Computed values

Task: estimate the r²SCAN-L result for ScCuSi (No. 194) (+0.8% biaxial strain parallel to (0001)).
Answer: calculated electronic band gap 0.00 eV

Task: estimate the r2SCAN result for Na2PtSe2 (No. 36) (+2.4% uniaxial deformation along [010]).
Answer: calculated electronic band gap 1.18 eV

Task: estimate the HSE06 result for MgYScAl (No. 216).
Answer: calculated electronic band gap 0.00 eV

Q: What does HSE06 give for ScGaN2 (R-3m)?
A: The calculated electronic band gap is 2.62 eV.

Q: What does r²SCAN0 give for ZnAlPSe (No. 160)?
A: The calculated electronic band gap is 3.84 eV.

Q: What does HSE06 give for SrCuPtSn2 (No. 119)?
A: The calculated electronic band gap is 0.00 eV.

Task: estimate the evGW0@PBEsol result for Hf2ZrSeS5 (No. 8).
Answer: calculated electronic band gap 1.74 eV

Q: What does HSEsol give for In2AlGaSe6 (No. 1)?
A: The calculated electronic band gap is 1.92 eV.

Q: What does PBEsol give for HfPtZn (P-62m)?
A: The calculated electronic band gap is 0.00 eV.

Task: estimate the LDA result for La3LuO6 (No. 156).
Answer: calculated electronic band gap 3.73 eV

Q: What does HSE06 give for stishovite (silicon dioxide)?
A: The calculated electronic band gap is 7.67 eV.
Experimentally, SiO2 (P42/mnm) has an optical gap of 8.75 eV (single crystal, 290 K, optical absorption threshold).

Q: What does HISS give for MgScTi (No. 129)?
A: The calculated electronic band gap is 0.00 eV.